Computed values

silver antimony sulfide in R3m by rVV10 -> calculated Eg^dir 1.458 eV; vs experiment: AgSbS2 (miargyrite, monoclinic, Cc): band gap = 1.72 eV (powder, diffuse reflectance spectroscopy)
ordered Sc0.5Al0.5N in P3m1, in the unit cell of AlGaN2 by GW (G₀W₀@PBEsol) -> calculated Eg^dir 4.359 eV
ordered Sn0.1Ge0.7Si0.2 in R3m by DFT (r2SCAN) (remark: doubtful: the gap is so narrow that the bands may be crossed or inverted) -> calculated Eg^dir 0.040 eV
cubic perovskite potassium niobate, +3% equibiaxial strain in (001) by hybrid DFT (HSE06) -> calculated Eg^dir 3.247 eV
BaSr2Hf3O9 in P-3m1, in the unit cell of BaSr2Ti3O9 by mBJ -> calculated Eg^dir 5.614 eV
nickel diarsenide in C2/c, under uniaxial strain of +3% in the [001] direction by DFT (PBE) (remark: doubtful: the gap is so narrow that the bands may be crossed or inverted) -> calculated Eg^dir 0.235 eV; vs experiment: unstrained NiAs2 (β, rammelsbergite, marcasite type, Pnnm): band gap = 0.05 eV (ceramic, approximate thermal gap from 400-500 K data, sintered sample, resistivity versus temperature)
Na6AsPS4Se4 in P1, +1% biaxial strain in the (001) plane by HSE06@PBE -> calculated Eg^dir 1.998 eV
cesium magnesium chloride in P6_3/mmc by rev-vdW-DF2+U -> calculated Eg^dir 5.274 eV; vs experiment: band gap = 8.5 eV